Computed values

Calculations on Na2AcCmPo4 [I-4m2, no. 119] with DFT-r2SCAN yield a largest atomic magnetic moment of 6.89 μ_B, a magnetic polarization J of 0.00 T and an E(lowest non-FM order) − E(FM) of -4 meV per magnetic atom.
Calculations on K2CrS2 [Ibam, no. 72] with DFT-r2SCAN yield a largest atomic magnetic moment of 3.14 μ_B, a magnetic polarization J of 0.00 T and an E(lowest non-FM order) − E(FM) of -132.1 meV per magnetic atom.
With DFT-r2SCAN, we obtain for Pd2VGa [I4/mmm, no. 139] a largest atomic magnetic moment of 2.04 μ_B, a magnetic polarization J of 0.00 T, an absolute value of the spin polarization at E_F of 0.0 % and an E(lowest non-FM order) − E(FM) of -61 meV per magnetic atom.
Calculations on MnF3 [P21/c] with r2SCAN+U yield a largest atomic magnetic moment of 3.34 μ_B, a magnetic polarization J of 0.90 T and an E(lowest non-FM order) − E(FM) of 9.2 meV per magnetic atom. Measurements on MnF3 (monoclinic, C2/c) find an ordered moment of 4 μB (for Mn, 4.2 K).
Calculations on Lu2Mn3Fe [C2/m, no. 12] with DFT-PBE yield a largest atomic magnetic moment of 2.05 μ_B, a magnetic polarization J of 0.39 T, an absolute value of the spin polarization at E_F of 19 % and an E(lowest non-FM order) − E(FM) of -40 meV per magnetic atom.
With r2SCAN+rVV10, we obtain for Ce4BiO4Cl [Cmmm, no. 65] a largest atomic magnetic moment of 0.91 μ_B, a magnetic polarization J of 0.22 T and an E(lowest non-FM order) − E(FM) of 6 meV per magnetic atom.
Calculations on FeCo3NiAl3 [R-3m, no. 166] with DFT-PBE yield a largest atomic magnetic moment of 2.66 μ_B, a magnetic polarization J of 0.67 T, an absolute value of the spin polarization at E_F of 27 % and an E(lowest non-FM order) − E(FM) of 39 meV per magnetic atom.
Calculations on NaEuS2 [R-3m] with DFT-r2SCAN (remark: the magnetic order is undecided) yield a largest atomic magnetic moment of 6.32 μ_B, a magnetic polarization J of 0.73 T, an absolute value of the spin polarization at E_F of 100 % and an E(lowest non-FM order) − E(FM) of 3 meV per magnetic atom.
Calculations on SrCrSi4O10 [P4/ncc, no. 130] with r2SCAN+U (remark: the magnetic order is undecided) yield a largest atomic magnetic moment of 3.01 μ_B, a magnetic polarization J of 0.00 T and an E(lowest non-FM order) − E(FM) of 0.0 meV per magnetic atom.
Calculations on NaCrTe [P4/nmm] with DFT-r2SCAN yield a largest atomic magnetic moment of 3.94 μ_B, a magnetic polarization J of 0.00 T and an E(lowest non-FM order) − E(FM) of -394 meV per magnetic atom.
With DFT-r2SCAN, we obtain for Cs2MnSnCl6 [Fm-3m, no. 225] a largest atomic magnetic moment of 4.41 μ_B, a magnetic polarization J of 0.00 T and an E(lowest non-FM order) − E(FM) of -9 meV per magnetic atom.
With DFT-r2SCAN, we obtain for Mn5Pt2Ga [I4/mmm] a largest atomic magnetic moment of 3.79 μ_B, a magnetic polarization J of 0.00 T, an absolute value of the spin polarization at E_F of 0.0 % and an E(lowest non-FM order) − E(FM) of -178 meV per magnetic atom.
With DFT-r2SCAN, we obtain for Ni4O5 [I4/m, no. 87] a largest atomic magnetic moment of 1.27 μ_B, a magnetic polarization J of 0.00 T, an absolute value of the spin polarization at E_F of 0.0 % and an E(lowest non-FM order) − E(FM) of -54.7 meV per magnetic atom.
With DFT-r2SCAN, we obtain for GdRh3B2 [P6/mmm, no. 191] a largest atomic magnetic moment of 7.18 μ_B, a magnetic polarization J of 1.08 T, an absolute value of the spin polarization at E_F of 9 % and an E(lowest non-FM order) − E(FM) of 8 meV per magnetic atom. When it is measured, the saturation moment per atom is 1.283 μB.
With DFT-r2SCAN, we obtain for CuGeO3 [P4/m] a largest atomic magnetic moment of 0.68 μ_B, a magnetic polarization J of 0.00 T and an E(lowest non-FM order) − E(FM) of -35 meV per magnetic atom.
With r2SCAN+U, we obtain for Rb3NiO2(O2)2 [P-1, no. 2] (remark: the magnetic order is undecided) a largest atomic magnetic moment of 0.78 μ_B, a magnetic polarization J of 0.00 T and an E(lowest non-FM order) − E(FM) of -7 meV per magnetic atom.
With DFT-r2SCAN, we obtain for TaCo2RhH [P4/mmm, no. 123] a largest atomic magnetic moment of 0.69 μ_B, a magnetic polarization J of 0.21 T, an absolute value of the spin polarization at E_F of 86 % and an E(lowest non-FM order) − E(FM) of 52 meV per magnetic atom.
With DFT-r2SCAN, we obtain for Ti3Ni4Be5 [C2/m] a largest atomic magnetic moment of 0.56 μ_B, a magnetic polarization J of 0.14 T, an absolute value of the spin polarization at E_F of 23 % and an E(lowest non-FM order) − E(FM) of 5 meV per magnetic atom.
Calculations on Co3MnN4 [I-42m, no. 121] with DFT-r2SCAN yield a largest atomic magnetic moment of 1.58 μ_B, a magnetic polarization J of 0.05 T and an absolute value of the spin polarization at E_F of 7 %.
Calculations on La2Mn2O5 [Ima2, no. 46] with r2SCAN+U yield a largest atomic magnetic moment of 4.05 μ_B, a magnetic polarization J of 0.00 T and an E(lowest non-FM order) − E(FM) of -55 meV per magnetic atom.
With DFT-r2SCAN, we obtain for La2YbSb4 [P-4m2, no. 115] (remark: the magnetic order is undecided) a largest atomic magnetic moment of 0.27 μ_B, a magnetic polarization J of 0.01 T, an absolute value of the spin polarization at E_F of 79 % and an E(lowest non-FM order) − E(FM) of 0.0 meV per magnetic atom.
With DFT-r2SCAN, we obtain for CoFeO(PO4) [Imma] a largest atomic magnetic moment of 3.79 μ_B, a magnetic polarization J of 0.20 T, an absolute value of the spin polarization at E_F of 62 % and an E(lowest non-FM order) − E(FM) of -74 meV per magnetic atom.
With DFT-r2SCAN, we obtain for BiRuTcO6 [P312, no. 149] a largest atomic magnetic moment of 1.48 μ_B and a magnetic polarization J of 0.00 T.
With r2SCAN+rVV10, we obtain for CsFeCu3As2 [P-3m1, no. 164] (remark: the magnetic order is undecided) a largest atomic magnetic moment of 2.85 μ_B, a magnetic polarization J of 0.26 T, an absolute value of the spin polarization at E_F of 3 % and an E(lowest non-FM order) − E(FM) of 0.0 meV per magnetic atom.
Calculations on FePtOsO6 [P312, no. 149] with r2SCAN+U yield a largest atomic magnetic moment of 3.98 μ_B, a magnetic polarization J of 0.24 T and an E(lowest non-FM order) − E(FM) of 32 meV per magnetic atom.
With DFT-PBE, we obtain for GdScGe [I4/mmm] a largest atomic magnetic moment of 7.20 μ_B, a magnetic polarization J of 1.28 T, an absolute value of the spin polarization at E_F of 26 % and an E(lowest non-FM order) − E(FM) of 21 meV per magnetic atom. Experimentally, it has a saturation moment per atom of 2.333 μB (approximate).
Calculations on BaFe2O4 [Ama2] with r2SCAN+U yield a largest atomic magnetic moment of 3.66 μ_B, a magnetic polarization J of 0.00 T and an E(lowest non-FM order) − E(FM) of -321 meV per magnetic atom. Measurements on BaFe2O4 (Cmc21) find an ordered moment of 4.58 μB (for Fe).
Calculations on VOCl [Pmmn, no. 59] with r2SCAN+U yield a largest atomic magnetic moment of 1.52 μ_B, a magnetic polarization J of 0.00 T and an E(lowest non-FM order) − E(FM) of -11 meV per magnetic atom. In the lab, it shows an ordered moment of 1.3 μB (for V, roughly, at 2 K, by neutron diffraction, on a powder).
Calculations on MnMoBr6 [R-3, no. 148] with r2SCAN+U+rVV10 yield a largest atomic magnetic moment of 4.50 μ_B, a magnetic polarization J of 0.38 T, an absolute value of the spin polarization at E_F of 100 % and an E(lowest non-FM order) − E(FM) of 12 meV per magnetic atom.
With DFT-r2SCAN, we obtain for Ba2MnFeO5 [Aem2, no. 39] a largest atomic magnetic moment of 3.60 μ_B, a magnetic polarization J of 0.00 T and an E(lowest non-FM order) − E(FM) of -149 meV per magnetic atom.
With DFT-r2SCAN, we obtain for BaW3N6 [P63/mcm, no. 193] a largest atomic magnetic moment of 0.13 μ_B, a magnetic polarization J of 0.11 T, an absolute value of the spin polarization at E_F of 20 % and an E(lowest non-FM order) − E(FM) of 4 meV per magnetic atom.
With DFT-r2SCAN, we obtain for UTcC2 [Pnma, no. 62] a largest atomic magnetic moment of 0.92 μ_B, a magnetic polarization J of 0.26 T, an absolute value of the spin polarization at E_F of 62 % and an E(lowest non-FM order) − E(FM) of 10 meV per magnetic atom.